| compound | space group | system | lab value | theory | remark | energy of formation [eV/atom] |
|---|---|---|---|---|---|---|
| Y5Sc3As8 | R-3m | - | - | r²SCAN | - | -1.74 |
| SrHfPt | P4/nmm | - | - | GGA-PBEsol | - | -0.70 |
| ordered ScTe0.75Se0.25 | Pm-3m | - | - | GGA-PBEsol | - | -1.25 |
| HfCoSi2 | Cmcm | - | - | PET-OMat-S (machine-learned potential) | - | -0.65 |
| ordered In0.2Ga0.8P0.8As0.2 | R3m | - | - | HSE | - | -0.45 |
| NbMoS3Se | Pm | - | - | r2SCAN+D3(BJ) | - | -1.08 |
| BiSbWO6 | Cm | - | - | r²SCAN | doubtful: it includes the strain energy of another functional's geometry | -1.79 |
| Sn2ZnO3 | Pmn21 | isolated sheet, 1-layer | - | r²SCAN | doubtful: it includes the strain energy of another functional's geometry | -1.29 |
| Sn3Se4 | R-3m | isolated sheet, 1-layer | - | HSE | doubtful: it includes the strain energy of another functional's geometry | -0.35 |
| AgGaSe2 | Pna21 | - | AgGaSe2 (I-42d): formation enthalpy = -239.4 kJ/mol (298 K, EMF) | r²SCAN | - | -0.54 |
| KNaLaNbO5 | P4/nmm | - | - | r2SCAN+rVV10 | - | -2.97 |
| SrScAgSSe2 | Cmcm | - | - | HSE | - | -1.61 |
| TiZrTaSe6 | R3 | - | - | LDA | doubtful: it includes the strain energy of another functional's geometry | -1.09 |
| AuSnBi | F-43m | - | - | r²SCAN | - | 0.02 |
| W2Mo5CrN8 | P3m1 | - | - | r²SCAN | - | -0.43 |
| Y2IrNi | P21/m | - | - | HSE | doubtful: it includes the strain energy of another functional's geometry | -0.70 |
| La3IrPt | C2/m | - | - | r2SCAN+SOC | doubtful: it includes the strain energy of another functional's geometry | -0.86 |
| ZrAuCu | P-6m2 | - | - | MS1 | doubtful: it includes the strain energy of another functional's geometry | -0.49 |
| WMoSeTe3 | Pmn21 | - | - | SCAN | doubtful: it includes the strain energy of another functional's geometry | -0.24 |
| Cd5HgS3Te3 | Cm | - | - | PET-OMAD-S (machine-learned potential) | - | -0.41 |
| SnPb3Se2Te2 | Imm2 | - | - | GGA-PBEsol | - | -0.40 |
| A15 Nb3Al | - | - | formation enthalpy = -77 kJ/mol (powder, 298 K, Knudsen effusion vapour pressure) | PET-MAD-S 1.6 (machine-learned potential) | - | -0.23 |
| AuCu2Zn | Pmm2 | - | - | vdW-DF-C09 | doubtful: it includes the strain energy of another functional's geometry | -0.10 |
| Sc3CoAl3Sn2 | P-62m | - | - | GGA-PBEsol | - | -0.62 |